Computed values

[GFN1-xTB (tight binding)] SnSi5 (I-4m2), -3.6% uniaxial strain along [100]: mean atomic volume = 23.0 Å3/atom
[PBEsol] Ba2TiPbO6 (Fm-3m): mean atomic volume = 14.1 Å3/atom
[r2SCAN] Cd3ZnSeTe3 (R3m), at 1.5 GPa: mean atomic volume = 31.0 Å3/atom
[PET-OMat-S (machine-learned potential)] ordered HgS0.5Te0.5 (P3m1): mean atomic volume = 31.9 Å3/atom
[PET-OMat-S+D3(BJ) (machine-learned potential)] In2Ga2AsPSb2 (Pm): mean atomic volume = 28.0 Å3/atom
[PET-OMAD-S (machine-learned potential)] SnGeCS (R3m), at 16 GPa: mean atomic volume = 15.8 Å3/atom
[revPBE] TaWMo2 (P2/m), +1% biaxial strain in the (001) plane: mean atomic volume = 16.8 Å3/atom
[PBE] ordered Na0.5Li0.5Au (P4/mmm), at 2 GPa: mean atomic volume = 17.1 Å3/atom
[MACE-MPA-0 (machine-learned potential)] FePtPdNi (Pmmm), +2% uniaxial strain along [010]: mean atomic volume = 13.8 Å3/atom
[PET-OMat-S (machine-learned potential)] Ti3Pt2NiGe3 (I-4m2), +2.4% biaxial strain in the (001) plane: mean atomic volume = 17.4 Å3/atom
[AM05] AuSbAsBr (R3m): mean atomic volume = 24.8 Å3/atom
[PBEsol] AgCu2Ge (F-43m), at 6 GPa: mean atomic volume = 13.4 Å3/atom
[PBEsol] CsTlF3 (Pm-3m): mean atomic volume = 21.1 Å3/atom
[PBEsol] monoclinic H2CdO2: mean atomic volume = 9.8 Å3/atom [expt.: volume = 9.85 Å³/atom (diffraction)]
[MS2] rock-salt indium mononitride: mean atomic volume = 12.5 Å3/atom [expt.: InN (P63mc): volume = 15.39 Å³/atom (diffraction)]
[PET-OMat-S (machine-learned potential)] ZrSiC2 (P3m1): mean atomic volume = 13.5 Å3/atom
[r2SCAN] ordered Ge0.25Si0.75O2 (P3): mean atomic volume = 16.1 Å3/atom
[PBE] LaFe2P2 (I4/mmm), +0.8% biaxial strain in the (001) plane: mean atomic volume = 16.0 Å3/atom
[rigid-ion Morse (force field)] Ge2SnSiO8 (Pm), +1% biaxial strain in the (001) plane: mean atomic volume = 9.8 Å3/atom
[PET-OMAD-S (machine-learned potential)] Mg3ZnS4 (R-3m), at 6 GPa: mean atomic volume = 15.9 Å3/atom
[PBE] CdO (Fm-3m): mean atomic volume = 13.5 Å3/atom [expt.: volume = 12.94 Å³/atom (diffraction)]
[PBEsol] K2CoSe2 (Ibam) (remark: not the ground state): mean atomic volume = 27.4 Å3/atom
[LDA] InGaAl2Se6 (Cm), +2.4% biaxial strain in the (001) plane: mean atomic volume = 27.5 Å3/atom
[SevenNet-0 (machine-learned potential)] Co5Cu (P-6m2), -3% biaxial strain in the (0001) plane: mean atomic volume = 10.6 Å3/atom
[PBE+U] Cr2Rh2O7 (Fd-3m): mean atomic volume = 10.1 Å3/atom
[r2SCAN] C3Si (R3m): mean atomic volume = 8.1 Å3/atom
[PBE] L12 ScAl3 (Pm-3m), at 8 GPa: mean atomic volume = 16.0 Å3/atom
[LDA] HfTa2ZrSi4 (Pmm2): mean atomic volume = 16.3 Å3/atom
[PET-OMat-S (machine-learned potential)] In8As5Sb3 (Pmm2), Pmm2 order with 54% unlike pairs: mean atomic volume = 32.2 Å3/atom
[PBE] Sc5N4P (C2/m), -1.5% uniaxial strain along [010]: mean atomic volume = 12.9 Å3/atom
[SevenNet-l3i5 (machine-learned potential)] Ca2AlTaO6 (I4/m), -1% uniaxial strain along [100]: mean atomic volume = 11.4 Å3/atom
[MACE-MPA-0 (machine-learned potential)] La5Sn3 (P63/mcm): mean atomic volume = 33.9 Å3/atom